Computed values

ordered ZnSe0.5Te0.5 in I-42d, tetragonal / Stillinger-Weber (force field) / Debye temperature from elastic constants 273.3 K
CoGe4 in Ccce, orthorhombic / MACE-MPA-0 (machine-learned potential) (remark: doubtful) / Debye temperature from elastic constants 359.8 K
B2CSe in I-42d, tetragonal / r2SCAN meta-GGA / Debye temperature from elastic constants 963.5 K
lanthanum lutetium oxide in P-6m2, hexagonal / DFT (PBEsol) / Debye temperature from elastic constants 314.0 K
CsBa2O6At in R-3 / HISS / Debye temperature from elastic constants 219.8 K
Co2WSi3 in P-4m2, tetragonal / HSE06 hybrid DFT / Debye temperature from elastic constants 531.7 K
Ca2SrWO6 in C2/m, monoclinic / DFT (PBEsol) / Debye temperature from elastic constants 394.1 K
TaVNbRu in P4mm, tetragonal / DFT (PBEsol) / Debye temperature from elastic constants 364.3 K
Y2ZnAl in P4/mmm, tetragonal / HSE06 hybrid DFT / Debye temperature from elastic constants 353.4 K
Zr3HfCN3 in Amm2, orthorhombic / DFT (PBEsol) / Debye temperature from elastic constants 638.6 K
Ag2Al2SSe3 in C2 / PET-OMAD-S (machine-learned potential) / Debye temperature from elastic constants 221.0 K
CaPbSe2 in R-3m, rhombohedral / DFT (PBEsol) / Debye temperature from elastic constants 242.6 K
AlIrF6 in R-3, rhombohedral / r2SCAN meta-GGA / Debye temperature from elastic constants 390.7 K
NbWMo2 in P4/mmm, tetragonal / r2SCAN meta-GGA / Debye temperature from elastic constants 408.2 K
Au2GeO3 in Cc, monoclinic / DFT (PBEsol) / Debye temperature from elastic constants 178.6 K
ZnSiSb2 in I-42d, tetragonal / rev-vdW-DF2 / Debye temperature from elastic constants 263.9 K
cotunnite-type SrH2 in Pnma / DFT (PBEsol) / Debye temperature from elastic constants 372.5 K
LiMgPdSn-type MnCoNiAl / DFT (PBEsol) / Debye temperature from elastic constants 522.3 K
V2MoRu in P4/mmm, tetragonal / DFT (PBEsol) / Debye temperature from elastic constants 503.3 K
Ba2HFI2 in P-4m2, tetragonal / vdW-DF2 / Debye temperature from elastic constants 177.3 K
Ca2ReNi2 in C2/m, monoclinic / PET-OMat-S (machine-learned potential) / Debye temperature from elastic constants 304.5 K
ordered Cs0.5Rb1.5Te in P-4m2, tetragonal / DFT (PBEsol) / Debye temperature from elastic constants 109.4 K
ordered Mg0.2Zn0.8S in I-4m2, tetragonal / DFT (PBEsol) / Debye temperature from elastic constants 347.4 K
In2GaAl2N5 in Imm2 / PET-MAD-S 1.6+D3(BJ) (machine-learned potential) / Debye temperature from elastic constants 577.6 K
TiIrGe in F-43m / DFT (PBEsol) / Debye temperature from elastic constants 269.6 K [expt.: TiIrGe (Pnma): Debye temperature = 399 K (polycrystal, calorimetric, T^3 term of low-temperature specific heat)]
CsNaZnS2 in I-4m2, tetragonal / LDA+U / Debye temperature from elastic constants 245.4 K
ordered Mg0.75Hg0.25S0.75Te0.25 in Pmm2, orthorhombic / DFT (PBEsol) / Debye temperature from elastic constants 214.9 K
D022 MoNi3 / HSE06 hybrid DFT / Debye temperature from elastic constants 476.9 K
AlB4N5 in I-4m2, tetragonal / GFN1-xTB (tight binding) / Debye temperature from elastic constants 1402 K
ordered Sr0.5Ca0.5AgAuSi2 in C222, orthorhombic / DFT (PBEsol) / Debye temperature from elastic constants 308.0 K
Hf3CN2 in Immm, orthorhombic / DFT (PBEsol) / Debye temperature from elastic constants 538.2 K
LaSnP2 in P4/mmm, tetragonal / DFT (PBEsol) / Debye temperature from elastic constants 269.1 K